crystal & symmetry & functional & result & observed \\
\hline
Suzuki-type Li$_6$MgCl$_8$ & - & HSE06 & calculated minimum direct band gap 7.50 eV; D$_{calc}$ 2.13 g/cm^3; energy above the lowest-energy combination of other phases 17 meV/atom & - \\
Ba$_5$In$_2$Se$_8$ & Cmcm, No. 63 & r²SCAN+rVV10 & calculated minimum direct band gap 1.87 eV & - \\
6H-gallium(III) phosphide & - & r²SCANh & calculated minimum direct band gap 2.46 eV; calculated band gap including spin-orbit coupling 2.24 eV; D$_{calc}$ 4.15 g/cm^3; energy above the lowest-energy combination of other phases -482 meV/atom & GaP (F-43m): smallest direct gap 2.78 eV (E0 end point of the alloy series); GaP (cubic -43m, F-43m): density 4130 kg/m³, or 4.13 g/cm³; GaP (phase not stated): band gap 2.26 eV (near room temperature) \\
gold monosulfide & I4$_1$/a, No. 88 & HSE06 & calculated minimum direct band gap 1.28 eV & - \\
nitrogen(III) fluoride & P6$_3$, No. 173 & HSE06 & calculated minimum direct band gap 9.15 eV & - \\
yttrium mononitride & P6$_3$/mmc, No. 194 & HSE06 & calculated minimum direct band gap 1.20 eV; D$_{calc}$ 5.93 g/cm^3 & YN (Fm-3m): smallest direct gap 1.45 eV (powder, optical absorption edge), density 5.887 g/cm³ (X-ray) \\
barium nickelate & Pn$\bar{3}$, No. 201 & HSE06 & calculated minimum direct band gap 1.99 eV; D$_{calc}$ 6.42 g/cm^3; energy above the lowest-energy combination of other phases 345 meV/atom & - \\
gadolinium metaborate & Ibam, No. 72 & HSE06 & calculated minimum direct band gap 7.08 eV & - \\